GeTiCSn (space group #160)
functional: r2SCAN
mean density of states in a window of roughly ±0.2 eV centred on E_F: 0.617 states/eV per atom
average v_F: 4.687 10⁵ m/s

cubic BaZrO3, +2.4% [111] uniaxial strain, lateral dimensions fixed
functional: revPBE
remark: without LO-TO splitting
ω_max(Γ): 448 1/cm
expt.: unstrained BaZrO3 (cubic perovskite, Pm-3m): highest zone-centre phonon 516 cm⁻¹ (single crystal, infrared reflectivity with Kramers-Kronig analysis)

Cu2HN (space group #160)
functional: PBEsol
mean density of states in a window of roughly ±0.2 eV centred on E_F: 0.161 states/eV per atom
average v_F: 2.059 10⁵ m/s

FeTeSe (space group #31), uniaxially strained by -0.75% along [010]
functional: PBEsol
cell volume per atom: 18 Å^3/atom